Simulation summary

Crystal	Symmetry	Case	Theory	Result	measured
ilmenite-type calcium stannate	-	Pd replacing Sn (Pd_Sn), 1 in 8	LDA	theoretical widest gap near the Fermi level 2.138 eV; theoretical gap between filled and empty levels 2.138 eV	undoped CaSnO3 (R-3): band gap = 4.4 eV (powder, optical absorption)
C1 N1 V1 Zr1 (11-20)	No. 166	4.6 Å film	LDA	work function 3.92 eV	-